Computed values

We ran PET-OMat-S (machine-learned potential) on RhCu4Al7 (Cmm2, orthorhombic) (at p = 16 GPa) and found that its average volume per atom is 13 Å³/atom.
We ran SevenNet-0 (machine-learned potential) on ordered Mg0.5Hg0.5Te (Amm2, orthorhombic) and found that its GH is 10.99 GPa, its Hill Young's modulus EH is 29.89 GPa, its maximum zone-centre phonon frequency ω_max of the modelled cell is 253.4 cm⁻¹, its energy per atom referenced to the I-42d atomic arrangement is -9.077 meV/atom, its VRH Poisson's ratio is 0.359 and its isotropic aggregate VP is 2.995 km/s.
We ran r2SCAN+D3(BJ)-ATM on H8NC3Cl (P21/c, monoclinic) (+2.4% strain along the [010] axis, no transverse cell relaxation) and found that its wavenumber of the lowest-lying optical phonon at the Brillouin zone centre (negative if imaginary) is 33.80 cm⁻¹, its average electronic part of the relative permittivity is 2.454 and its zero-frequency electronic refractive index (directional average) is 1.567.
We ran GGA-PBEsol on ZnN6 (C2, monoclinic) (+1.6% equibiaxial strain in (010)) (remark: doubtful) and found that its electron band mass is 1.27 m_0.
When BaCaMo2O8 (I-4) is calculated with DFT-LDA (remark: doubtful: it includes the strain energy of another functional's geometry), the ΔEf is -2.8 eV atom⁻¹.
We ran HSEsol on PbH3Br (Cmc21) and found that its electron band mass is 0.37 m_0.
When tialite (Al2TiO5) (-1.2% equibiaxial strain in (001)) is calculated with r2SCAN meta-GGA, the cell parameter a is 3.552 angstrom, the cell parameter along the b axis is 9.236 angstrom, the cell length c is 9.764 angstrom, the ρ is 3.770 g/cc, the average nearest-neighbor distance ⟨dNN⟩ is 1.834 angstrom and the shortest O–neighbor distance in the first coordination shell is 1.812 angstrom. Experiment gives Al2TiO5 (pseudobrookite, Cmcm) a = 3.6 Å (Cmcm setting, single-crystal X-ray diffraction, on the paper's own axes). Experiment gives unstrained Al2TiO5 (orthorhombic, Cmcm) a density of 3.67 g/cm³ (298 K).
When ordered K1.5Rb1.5H2F (C2, monoclinic) is calculated with HISS, the theoretical min. direct gap is 5.245 eV and the directionally averaged hole effective mass (harmonic mean) is 1.517 m_0.
When SnPbCd2Br4I4 (P-1, triclinic) ((100) biaxial strain, ε∥ = +2.25%, ε⊥ = 0) is calculated with r2SCAN+rVV10, the theoretical min. direct gap is 2.711 eV.
When Ba3Lu2Se6 (I4/mmm, tetragonal) is calculated with MS0, the average volume per atom is 33 Å³/atom.
We ran r2SCAN meta-GGA on PtN2 (Pa-3) (+1% uniaxial strain along [001]) and found that its electron band mass is 0.55 m_0.
We ran HSE06 hybrid DFT on beta-CsPbBr3 (-2% strain applied along the [100] axis) and found that its cell length c is 6.046 angstrom, its ρ is 4.692 g/cc, its average nearest-neighbor distance ⟨dNN⟩ is 3.151 angstrom, its shortest Pb–neighbor distance in the first coordination shell is 2.999 angstrom, its maximum distance from Pb to its first-shell neighbors is 3.023 angstrom and its ⟨ε⊥⟩ is 0.710 %. Experiment gives unstrained CsPbBr3 (orthorhombic, Pnma) a density of 4.87 g/cm³ (300 K).